Within HSE06, Mg<sub>6</sub>SnO<sub>8</sub> (space group Fm-3m) is found to have an E<sub>f</sub> of -2.5 eV per atom.
Within r²SCAN, NbCrC (space group P4/nmm) is found to have an E<sub>f</sub> of -0.4 eV per atom.
Cu<sub>2</sub>HgTeI<sub>2</sub> (space group P3<sub>1</sub>) was studied in r2SCAN+rVV10, where its E<sub>f</sub> equals -0.2 eV per atom.
trigonal NaSc3B4Sb2 (space group P-3m1) was studied in r²SCAN, where its E<sub>f</sub> equals -0.7 eV per atom.
Within r²SCAN, Ti<sub>2</sub>Pt<sub>2</sub>AlSb (space group P-4m2) is found to have an E<sub>f</sub> of -1.0 eV per atom.
Within r²SCAN, Mg<sub>4</sub>Pd<sub>3</sub>Sb<sub>4</sub> (space group P-43m) is found to have an E<sub>f</sub> of -0.6 eV per atom.
GaSi<sub>7</sub>Te<sub>2</sub> (space group Cmc2<sub>1</sub>) was studied in r2SCAN+D4, where its E<sub>f</sub> equals -0.1 eV per atom.
Within r²SCAN, Ca<sub>5</sub>IrIn<sub>2</sub> (space group I4/mcm) is found to have an E<sub>f</sub> of -0.4 eV per atom.
KAlO<sub>2</sub> (space group I-42d) was studied in r²SCAN, where its E<sub>f</sub> equals -2.8 eV per atom. Experimentally, KAlO2 (Pbca) has a formation enthalpy of -1141 kJ/mol (298 K).
Within r²SCAN, Ra<sub>4</sub>RuO<sub>6</sub> (space group I4/mmm) is found to have an E<sub>f</sub> of -2.3 eV per atom.
Within r2SCAN+rVV10, SrBi<sub>2</sub>O<sub>4</sub> (space group P4<sub>2</sub>/mbc) is found to have an E<sub>f</sub> of -1.8 eV per atom.
Cs3KAu2Br2 (space group P4/mmm) was studied in r2SCAN+rVV10, where its E<sub>f</sub> equals -1.2 eV per atom.
Within r2SCAN+rVV10, Na<sub>2</sub>SeO<sub>4</sub> (space group Fddd) is found to have an E<sub>f</sub> of -1.5 eV per atom. Measurements on Na2SeO4 (rhombic, Fddd) find a formation enthalpy of -1101 kJ/mol (298 K).
Within r²SCAN, BaBr<sub>2</sub>F<sub>8</sub> (space group I-4) is found to have an E<sub>f</sub> of -1.9 eV per atom.
Within r2SCAN+rVV10, CaU<sub>2</sub>O<sub>2</sub>Cl<sub>10</sub> (space group P-1) is found to have an E<sub>f</sub> of -2.2 eV per atom.
AgRu<sub>2</sub>S<sub>2</sub>Cl (space group I4/mmm) was studied in r²SCAN, where its E<sub>f</sub> equals -0.5 eV per atom.
Mo<sub>4</sub>CdPbB<sub>4</sub> (space group I-42m) was studied in r²SCAN, where its E<sub>f</sub> equals -0.3 eV per atom.
Li<sub>4</sub>CaW<sub>3</sub>O<sub>12</sub> (space group P2/c) was studied in r²SCAN, where its E<sub>f</sub> equals -2.5 eV per atom.
KCu<sub>3</sub>Rh<sub>6</sub>O<sub>12</sub> (space group P-62m) was studied in r²SCAN, where its E<sub>f</sub> equals -0.9 eV per atom.
Within r2SCAN+U, BaAg23ZnNi7F48 (space group P-1) is found to have an E<sub>f</sub> of -1.7 eV per atom.
Within r²SCAN, Mg<sub>22</sub>SnTe<sub>24</sub> (space group Pmm2) is found to have an E<sub>f</sub> of -1.0 eV per atom.
Within r2SCAN+rVV10, Cs4MgS3 (space group P21) is found to have an E<sub>f</sub> of -1.4 eV per atom.
GaAl<sub>4</sub>Cr<sub>2</sub>V<sub>5</sub>O<sub>18</sub> (space group P-1) was studied in r2SCANh, where its E<sub>f</sub> equals -2.9 eV per atom.
CrTe<sub>3</sub>O<sub>12</sub> (space group P2<sub>1</sub>) was studied in r2SCAN+rVV10, where its E<sub>f</sub> equals -1.2 eV per atom.
Si<sub>3</sub>SbAs<sub>2</sub> (space group C2/m) was studied in r2SCAN+D4, where its E<sub>f</sub> equals 0.0 eV per atom.
Within r2SCANh, ZrTa7V7WO40 (space group P1) is found to have an E<sub>f</sub> of -2.8 eV per atom.
Pr<sub>2</sub>O<sub>2</sub>(CN<sub>2</sub>) (space group P-3m1) was studied in r²SCAN, where its E<sub>f</sub> equals -2.2 eV per atom.
MoGaAl (space group Fdd2) was studied in HSE06, where its E<sub>f</sub> equals -0.2 eV per atom.
Within r²SCAN, Mn<sub>3</sub>Co (space group P4/mmm) is found to have an E<sub>f</sub> of -0.1 eV per atom.
Within HSE06, ThTi<sub>2</sub>O<sub>6</sub> (space group P-31m) is found to have an E<sub>f</sub> of -3.5 eV per atom. Experiment gives ThTi2O6 (C2/m) a formation enthalpy of -3097 kJ/mol (298 K, oxide melt drop solution calorimetry).
CuBS<sub>2</sub> (space group Cmc2<sub>1</sub>) was studied in r2SCAN+rVV10, where its E<sub>f</sub> equals -0.4 eV per atom.
Ir<sub>8</sub>Ge<sub>7</sub>B (space group Pm) was studied in r²SCAN, where its E<sub>f</sub> equals -0.2 eV per atom.